Calculated properties

| crystal | symmetry | case | functional | remark | result | experiment |
|---|---|---|---|---|---|---|
| ordered Ge₀.₃Si₀.₇ | Cm, monoclinic | - | PBE | - | unit-cell edge length a 13.03 angstrom; cell length b 3.929 angstrom; unit-cell parameter c 9.623 angstrom; crystallographic density D_x 3.212 g/cm³; avg. NN distance r_NN 2.387 angstrom; angle β between the conventional lattice vectors a and c 119.5 deg | - |
| Ag1 Bi1 O3 | R-3, rhombohedral | -2.4% isotropic strain within the (0001) plane | PBEsol | - | unit-cell edge length a 5.566 angstrom; unit-cell parameter c 15.98 angstrom; crystallographic density D_x 8.477 g/cm³; avg. NN distance r_NN 2.157 angstrom; min. Bi–1NN distance 2.121 angstrom; d_max from Bi to its first coordination shell 2.187 angstrom | unstrained Ag1 Bi1 O3 (R-3): a = 5.641, c = 16.118 Å (neutron powder diffraction); unstrained Ag1 Bi1 O3 (ilmenite-type, R-3): density = 8.18 g/cm³ (296 K, from unit cell, neutron powder diffraction) |
| ordered In₀.₈Ga₀.₂P₀.₂Sb₀.₈ | Cm, monoclinic | - | PBE | - | unit-cell edge length a 15.04 angstrom; cell length b 4.539 angstrom; unit-cell parameter c 11.10 angstrom; crystallographic density D_x 5.289 g/cm³; avg. NN distance r_NN 2.688 angstrom; angle β between the conventional lattice vectors a and c 119.8 deg | - |
| Cs2PbO3 | Cmc21 | - | PBE | - | unit-cell edge length a 11.60 angstrom; cell length b 7.901 angstrom; unit-cell parameter c 6.185 angstrom; crystallographic density D_x 6.107 g/cm³; avg. NN distance r_NN 2.436 angstrom; min. O–1NN distance 2.061 angstrom | a = 11.32, b = 7.84, c = 6.05 Å (on the paper's own axes) |
| TiMoIr3Co3 | P-4m2 | +1% biaxial strain in the (001) plane | PBEsol | - | unit-cell edge length a 3.749 angstrom; unit-cell parameter c 7.337 angstrom; crystallographic density D_x 14.45 g/cm³; avg. NN distance r_NN 2.598 angstrom; min. Ir–1NN distance 2.583 angstrom; d_max from Ir to its first coordination shell 2.663 angstrom | - |
| Mn3CuP2O9 | P-1 | - | PBE+U | - | unit-cell edge length a 6.331 angstrom; cell length b 6.760 angstrom; unit-cell parameter c 9.419 angstrom | - |
| GeSi7C8 | R3m | -0.8% biaxial strain in the (0001) plane | r2SCAN | - | unit-cell edge length a 3.072 angstrom; unit-cell parameter c 60.91 angstrom; crystallographic density D_x 3.655 g/cm³; avg. NN distance r_NN 1.883 angstrom; min. Si–1NN distance 1.879 angstrom; d_max from Si to its first coordination shell 1.892 angstrom | - |
| Co2 O4 Si1 | Fd-3m, cubic | - | PBEsol | - | unit-cell edge length a 8.062 angstrom; crystallographic density D_x 5.323 g/cm³; avg. NN distance r_NN 1.772 angstrom; min. Co–1NN distance 2.071 angstrom; d_max from Co to its first coordination shell 2.071 angstrom | a = 8.139 Å (γ (spinel), 296 K, X-ray diffraction), density = 5.17 g/cm³ (spinel) |
| Mo2 Re1 Se8 W1 | Pmm2, orthorhombic | +2% isotropic strain within the (010) plane | PBE+D3(BJ) | - | unit-cell edge length a 3.317 angstrom; cell length b 12.61 angstrom; unit-cell parameter c 5.785 angstrom; crystallographic density D_x 8.192 g/cm³; avg. NN distance r_NN 2.527 angstrom; min. W–1NN distance 2.539 angstrom | - |
| Fe1 Mn6 Ni7 | P4/mmm, tetragonal | -1.5% isotropic strain within the (001) plane | PBE | - | unit-cell edge length a 2.886 angstrom; unit-cell parameter c 20.73 angstrom; crystallographic density D_x 7.658 g/cm³; avg. NN distance r_NN 2.517 angstrom; min. Fe–1NN distance 2.482 angstrom; d_max from Fe to its first coordination shell 2.482 angstrom | - |
| N2 Ti1 W1 | P-6m2, hexagonal | - | PBEsol | - | unit-cell edge length a 2.843 angstrom; unit-cell parameter c 5.572 angstrom; crystallographic density D_x 11.05 g/cm³; avg. NN distance r_NN 2.140 angstrom | - |
| C4 Ta4 Ti1 V1 | C2/m, monoclinic | +2% isotropic strain within the (001) plane | PBEsol | - | unit-cell edge length a 14.88 angstrom; cell length b 3.145 angstrom; unit-cell parameter c 5.286 angstrom; crystallographic density D_x 11.79 g/cm³; avg. NN distance r_NN 2.144 angstrom; min. Ti–1NN distance 2.169 angstrom | - |
| Ga1 In1 O4 Zn1 | R3m, rhombohedral | -3% axial strain in the [0001] direction | PBEsol | - | unit-cell edge length a 3.353 angstrom; unit-cell parameter c 25.02 angstrom; crystallographic density D_x 6.421 g/cm³; avg. NN distance r_NN 1.970 angstrom; min. In–1NN distance 2.184 angstrom; d_max from In to its first coordination shell 2.196 angstrom | Ga1 In1 O4 Zn1 (R-3m): density = 6.1 g/cm³ (single crystal, epitaxial film, X-ray reflectivity) |
| C1 Si1 Ta1 Zr1 | R3m, rhombohedral | 9 GPa | PBE | - | unit-cell edge length a 3.174 angstrom; unit-cell parameter c 19.84 angstrom; crystallographic density D_x 8.989 g/cm³; avg. NN distance r_NN 2.326 angstrom; min. C–1NN distance 2.173 angstrom; d_max from C to its first coordination shell 2.265 angstrom | - |
| Fe1 Ni1 | P4mm, tetragonal | -0.5% isotropic strain within the (001) plane | PBE | - | unit-cell edge length a 2.492 angstrom; unit-cell parameter c 14.49 angstrom; crystallographic density D_x 8.453 g/cm³; avg. NN distance r_NN 2.492 angstrom; min. Fe–1NN distance 2.492 angstrom; d_max from Fe to its first coordination shell 2.608 angstrom | unstrained Fe1 Ni1 (tetrataenite, P4/mmm): density = 8.28 g/cm³ |
| F6 Mg1 Pb1 | P4/mmm, tetragonal | - | r2SCAN | - | unit-cell edge length a 4.172 angstrom; unit-cell parameter c 8.126 angstrom; crystallographic density D_x 4.056 g/cm³; avg. NN distance r_NN 2.058 angstrom; min. Pb–1NN distance 2.027 angstrom; d_max from Pb to its first coordination shell 2.086 angstrom | - |
| FeCl2 | C2/m | - | rev-vdW-DF2 | not the ground state | unit-cell edge length a 6.214 angstrom; cell length b 3.444 angstrom; unit-cell parameter c 6.132 angstrom; crystallographic density D_x 3.410 g/cm³; avg. NN distance r_NN 2.449 angstrom; angle β between the conventional lattice vectors a and c 109.8 deg | FeCl2 (hexagonal, R-3m): density = 3.16 g/cm³ (298 K) |
| Li2 Mn1 Ni1 O4 | Imma, orthorhombic | - | PBE+U | - | unit-cell edge length a 5.801 angstrom; cell length b 5.908 angstrom; unit-cell parameter c 8.303 angstrom | - |
| RhCo7 | C2/m | -2% uniaxial strain along [001] | PBEsol | - | unit-cell edge length a 8.608 angstrom; cell length b 5.029 angstrom; unit-cell parameter c 4.217 angstrom; crystallographic density D_x 9.891 g/cm³; avg. NN distance r_NN 2.433 angstrom; min. Co–1NN distance 2.412 angstrom | - |
| CdI2-type PdTe₂ | - | - | PBEsol | - | unit-cell edge length a 4.039 angstrom; unit-cell parameter c 5.074 angstrom; crystallographic density D_x 8.377 g/cm³; avg. NN distance r_NN 2.697 angstrom; min. Pd–1NN distance 2.697 angstrom; d_max from Pd to its first coordination shell 2.697 angstrom | a = 4.04, c = 5.11 Å (hexagonal), density = 8.29 g/cm³ (CdI2 type, polycrystal) |
| cubic perovskite SrTiO₃ | - | Pm-3m starting model | PBEsol | - | unit-cell edge length a 3.896 angstrom; crystallographic density D_x 5.153 g/cm³; avg. NN distance r_NN 2.109 angstrom; shortest Ti–X distance (X any atom) 1.948 angstrom | a = 3.905 Å (cubic perovskite, bulk), density = 5.13 g/cm³ (synthetic) |
| Pb1 S1 Sn1 Te1 | R3m, rhombohedral | - | PBEsol | - | unit-cell edge length a 4.312 angstrom; unit-cell parameter c 21.04 angstrom; crystallographic density D_x 7.143 g/cm³; avg. NN distance r_NN 2.976 angstrom; min. Sn–1NN distance 2.905 angstrom; d_max from Sn to its first coordination shell 3.121 angstrom | - |
| Co1 Ni3 Si8 | Pmmm, orthorhombic | +1.5% isotropic strain within the (001) plane | r2SCAN | - | unit-cell edge length a 3.847 angstrom; cell length b 5.394 angstrom; unit-cell parameter c 7.513 angstrom; crystallographic density D_x 4.896 g/cm³; avg. NN distance r_NN 2.310 angstrom; min. Ni–1NN distance 2.313 angstrom | - |
| O5 Sn1 W1 | Pmn2₁, orthorhombic | -1.5% isotropic strain within the (010) plane | r2SCAN | - | unit-cell edge length a 3.745 angstrom; cell length b 3.892 angstrom; unit-cell parameter c 13.18 angstrom; crystallographic density D_x 6.615 g/cm³; avg. NN distance r_NN 1.874 angstrom; min. Sn–1NN distance 1.942 angstrom | - |
| Cd5S3SeTe | Imm2 | at 4 GPa | PBE | - | unit-cell edge length a 4.247 angstrom; cell length b 4.247 angstrom; unit-cell parameter c 29.61 angstrom; crystallographic density D_x 5.377 g/cm³; avg. NN distance r_NN 2.560 angstrom; min. S–1NN distance 2.526 angstrom | - |
| ordered Mg₀.₅Cd₀.₅S₀.₅Se₀.₅ | P3m1, trigonal | +2.4% axial strain in the [11-20] direction | PBEsol | - | unit-cell edge length a 4.162 angstrom; unit-cell parameter c 6.694 angstrom; crystallographic density D_x 4.027 g/cm³; avg. NN distance r_NN 2.498 angstrom; min. S–1NN distance 2.447 angstrom; d_max from S to its first coordination shell 2.552 angstrom | - |
| ordered As₂Se₀.₅S₀.₅ | Pc, monoclinic | 3 GPa | r2SCAN+D3(BJ) | - | unit-cell edge length a 6.378 angstrom; cell length b 10.52 angstrom; unit-cell parameter c 3.766 angstrom; crystallographic density D_x 5.645 g/cm³; avg. NN distance r_NN 2.346 angstrom; min. S–1NN distance 2.179 angstrom | - |
| B1 N2 Sc1 | Cm, monoclinic | 12 GPa | rev-vdW-DF2 | - | unit-cell edge length a 12.87 angstrom; cell length b 2.764 angstrom; unit-cell parameter c 7.473 angstrom; crystallographic density D_x 3.817 g/cm³; avg. NN distance r_NN 1.672 angstrom | - |
| Sn1 Te2 Zn1 | P4/mmm, tetragonal | - | PBE | - | unit-cell edge length a 3.859 angstrom; unit-cell parameter c 7.115 angstrom; crystallographic density D_x 6.886 g/cm³; avg. NN distance r_NN 3.232 angstrom | - |
| ordered Hf₀.₅Zr₀.₅ | P-6m2, hexagonal | - | PBE | - | unit-cell edge length a 3.218 angstrom; unit-cell parameter c 5.124 angstrom; crystallographic density D_x 9.749 g/cm³; avg. NN distance r_NN 3.165 angstrom; min. Zr–1NN distance 3.165 angstrom; d_max from Zr to its first coordination shell 3.218 angstrom | - |
| Hf1 O6 Pb2 Sn1 | P4mm, tetragonal | - | PBEsol | - | unit-cell edge length a 4.105 angstrom; unit-cell parameter c 8.237 angstrom; crystallographic density D_x 9.663 g/cm³; avg. NN distance r_NN 2.138 angstrom | - |
| NaSn2As2 | R-3m | +1% biaxial strain in the (0001) plane | PBEsol | - | unit-cell edge length a 4.044 angstrom; unit-cell parameter c 27.30 angstrom; crystallographic density D_x 5.287 g/cm³; avg. NN distance r_NN 2.774 angstrom; min. As–1NN distance 2.698 angstrom; d_max from As to its first coordination shell 2.698 angstrom | unstrained NaSn2As2 (trigonal layered, SnAs bilayers, R-3m): a = 4.004, c = 27.594 Å (hexagonal setting, powder XRD) |